First-principles data

Formula & Symmetry & System & Functional & Mean atomic volume [Å³/atom] & observed \\
\hline
orthorhombic Ti$_4$AlGe$_6$Si & #25 & - & r²SCAN & 15.7 & - \\
cubic Zn$_3$BeSe$_4$ & #215 & - & r²SCAN+rVV10 & 21.0 & - \\
rhombohedral bismuth telluride & - & spin polarization neglected & r²SCAN+rVV10 & 35.1 & Bi2Te3 (R-3m): volume 33.87 Å³/atom (diffraction) \\
tetragonal Rb$_3$Au$_2$Br & #139 & - & r²SCAN & 42.0 & - \\
orthorhombic Ba$_2$CuF$_6$ & #64 & - & r²SCAN+U+rVV10 & 14.8 & volume 15.09 Å³/atom (diffraction) \\
tetragonal SrCeV$_2$O$_8$ & #119 & - & r²SCAN+U+rVV10 & 14.3 & - \\
O3-NaScO$_2$ & #166 & - & r²SCAN & 11.6 & volume 11.77 Å³/atom (diffraction) \\
L21 Co$_2$ZrSn & - & - & r²SCAN & 15.3 & volume 15.13 Å³/atom (diffraction) \\